Compound  Symmetry  Case  Method  Remark  Result  experiment
SbSBr  Pnma  neutral S-on-Sb antisite, 24-atom cell  r2SCANh  doubtful  calculated widest gap near the Fermi level 0.862 eV  undoped SbSBr (Pnma): optical gap 2.22 eV (optical absorption)
Br$_6$CdCsSc  P312, No. 149  Br-site S, substituted fraction x = 1/18  HISS  doubtful  calculated widest gap near the Fermi level 2.555 eV  -
BaMgNa$_2$O$_8$P$_2$  P$\bar{3}$, No. 147  O-site N (5-fold site), substituted fraction x = 1/24  DFT-LDA  -  calculated widest gap near the Fermi level 3.915 eV; calculated gap between filled and empty levels 0.000 eV  -
spinel GeCu2O4  I41/amd  -  B3PW91  -  calculated widest gap near the Fermi level 3.079 eV; calculated gap between filled and empty levels 3.079 eV; largest spin moment on one atom 0.713 μB  ordered moment 0.89 μB (for Cu, 2 K, neutron powder diffraction)
ordered Ba$_2$AuAs$_{0.5}$P$_{0.5}$  P2/m, No. 10  -  DD-RSH-CAM  -  calculated widest gap near the Fermi level 1.310 eV; calculated gap between filled and empty levels 1.310 eV  -
GaN  P4$_2$/mnm, No. 136  Ga-site Al, substituted fraction x = 1/16  r²SCAN  -  calculated widest gap near the Fermi level 2.463 eV; calculated gap between filled and empty levels 2.463 eV  undoped GaN (P63mc): band gap 3.4 eV (bulk)
MgCuVO4  Cmcm  -  HISS  -  calculated widest gap near the Fermi level 3.422 eV; calculated gap between filled and empty levels 3.422 eV  -
BeSe$_2$Zn  Pna2$_1$, No. 33  Se-site Cl (site 1 of 2), substituted fraction x = 1/16  evGW0@r2SCAN  -  calculated widest gap near the Fermi level 1.619 eV; calculated gap between filled and empty levels 1.039 eV  -
InMo$_2$O$_8$Rb  P$\bar{3}$m1, No. 164  neutral vacant O site (3-fold site), 36-atom host supercell  HSE  -  calculated widest gap near the Fermi level 3.627 eV; calculated gap between filled and empty levels 3.627 eV  -
GeN$_2$OSi  Pmm2, No. 25  neutral vacant O site (next to 2 Si), 40-atom host supercell  HSE  -  calculated widest gap near the Fermi level 4.843 eV; calculated gap between filled and empty levels 4.843 eV  -
KAlC2O6  R-3  -  GGA-PBEsol  -  calculated widest gap near the Fermi level 4.711 eV; calculated gap between filled and empty levels 4.711 eV  -
Au$_2$PRbSe$_4$  I222, No. 23  P-site Sn, substituted fraction x = 1/4  r2SCAN+rVV10  -  calculated widest gap near the Fermi level 0.878 eV; calculated gap between filled and empty levels 0.000 eV  -
H$_2$O$_2$Sr  Pnma, No. 62  Sr-site Sc, substituted fraction x = 1/8  GW (G₀W₀@r2SCAN)  -  calculated widest gap near the Fermi level 3.840 eV; calculated gap between filled and empty levels 1.487 eV  -
BaBiFMg  P4/nmm, No. 129  -  GGA-PBEsol  -  calculated widest gap near the Fermi level 0.966 eV; calculated gap between filled and empty levels 0.966 eV  band gap 0.9 eV (LaOAgS-type (1111) tetragonal, powder, diffuse reflectance)
ordered Mg$_{0.25}$Cd$_{0.25}$Zn$_{0.5}$O  P2/m, No. 10  neutral vacant Mg site, 32-atom host supercell  r2SCAN-L  -  calculated widest gap near the Fermi level 1.291 eV; calculated gap between filled and empty levels 0.000 eV  -
scheelite-type CaMoO$_4$  -  Mo-site Pb, substituted fraction x = 1/8  GGA-PBEsol  -  calculated widest gap near the Fermi level 2.447 eV; calculated gap between filled and empty levels 0.000 eV  undoped CaMoO4 (I41/a): band gap 3.87 eV (powder, optical band gap)